Calculated properties

In experiments on ZnO (P63mc), the volume is 11.90 Å³/atom (293 K, diffraction). Calculations on rock-salt ZnO with DFT (r2SCAN) yield an atomic volume of 10 Å³/atom. As measured, MgZnO2 (alloy, P63mc) has a band gap of 4.5 eV (film). With DFT (PBEsol), we obtain for the (11-20) surface of MgZnO2 [P3m1] (6.5 Å film) a calculated direct band gap of 2.230 eV. With DFT (PBE), we obtain for CoAgAl2(110) [No. 123] (t_film = 4.1 Å) a calculated Eg of 0.0 eV. With DFT (r2SCAN), we obtain for Mg3ZnCd2Te6(010) [No. 8] (t_film = 13.6 Å) a valence band maximum below the vacuum level of 5.8 eV. With DFT (PBEsol), we obtain for CdNiO2 [No. 166] a largest local magnetic moment (spin contribution) of 1.459 μ_B. Calculations on neutral interstitial lanthanum (La_i) in La5Sb3 [No. 193] (32-atom simulation cell) with BLYP yield a DOS near EF (about ±0.4 eV) of 1.048 states/eV per atom. Calculations on magnesium at the lutetium position (Mg_Lu) in LaY2LuO6 [No. 156] (substituted fraction x = 1/4) with vdW-DF (remark: doubtful) yield a total magnetic moment per cell of 0.000 μ_B and a largest local magnetic moment (spin contribution) of 0.000 μ_B. With hybrid DFT (HSE06), we obtain for Al2SSe [No. 187] a calculated Eg of 1.8 eV. With PET-OMat-S (machine-learned potential), we obtain for Ta4AsP3 [No. 5] a formation enthalpy of -0.8 eV per atom. Calculations on WGeSi(100) [No. 12] (t_film = 8.3 Å) with DFT (PBEsol) yield an average nearest-neighbor distance ⟨dNN⟩ of 2.577 Å, a slab thickness between the outermost nuclei of 6.590 Å and a minimum nearest-neighbour distance of 2.497 Å. Experiment gives As2Se3 (P21/c) a formation enthalpy of -85.9 kJ/mol (at 298 K, by fluorine combustion calorimetry). With rev-vdW-DF2, we obtain for As2Se3 [No. 12] (remark: doubtful: it includes the strain energy of another functional's geometry) a formation enthalpy of -0.1 eV per atom. Calculations on ScAlN2(10-10) [No. 166] (t_film = 4.4 Å) with DFT (PBE) yield a valence band maximum below the vacuum level of 3.4 eV. Calculations on a (111)-oriented film of Au (around 12 angstroms thick, outermost gold swapped out for copper) with DFT (PBEsol) yield a DOS near EF (about ±0.2 eV) of 0.309 states/eV per atom. Calculations on a neutral aluminum-on-niobium antisite (Al_Nb) in Al2TaNbO8 [No. 30] (vs. pure elements, 48 atoms/cell) with SevenNet-l3i5 (machine-learned potential) yield a defect formation enthalpy ΔHf of 3.9 eV. With DFT (PBE), we obtain for a neutral As vacancy (site 2 of 2) in In4PAs3 [I-42m] (32-atom cell, from the pure elements) a defect formation enthalpy ΔHf of 2.3 eV. Calculations on BaS2(010) [No. 15] (t_film = 7.2 Å) with DFT (PBE) yield an average nearest-neighbor distance ⟨dNN⟩ of 2.453 Å, a slab thickness between the outermost nuclei of 5.511 Å and a minimum nearest-neighbour distance of 2.112 Å. Calculations on tetragonal GeAs with TPSS yield a DOS near EF (about ±0.4 eV) of 0.313 states/eV per atom. Calculations on MgAl4(10-11) [No. 166] (t_film = 7.6 Å) with DFT-LDA (remark: doubtful) yield a DOS near EF (about ±0.2 eV) of 0.442 states/eV per atom. With PBE+D3, we obtain for PbSiC2 [No. 160] (remark: doubtful: it includes the strain energy of another functional's geometry) a formation enthalpy of 0.9 eV per atom. Calculations on a neutral B interstitial in B2 AlIr [Pm-3m] (32-atom cell) with DFT (PBE) yield a largest displacement of a host atom of 0.351 Å. Calculations on CdZn3S4 [P3m1] with DFT (PBEsol) yield a unit-cell parameter a of 3.854 Å and a c lattice constant of 12.74 Å. Calculations on a neutral C vacancy (site 2 of 2) in graphite (C) [P63/mmc] (36-atom cell) with SCC-DFTB+LJ (tight binding) (remark: doubtful: the moment doesn't fit the electron count, so bands are partly filled on this k-mesh) yield a total magnetic moment per cell of 1.634 μ_B and a largest local magnetic moment (spin contribution) of 0.389 μ_B. Calculations on the (001) surface of NiH [Fm-3m] (11.2 Å film) with DFT (PBEsol) (remark: doubtful: it includes the strain energy of another functional's geometry) yield a surface energy γ of 1.6 J/m². Calculations on Sc3AlInN5 [No. 44] with PW91 yield a calculated Eg of 0.9 eV.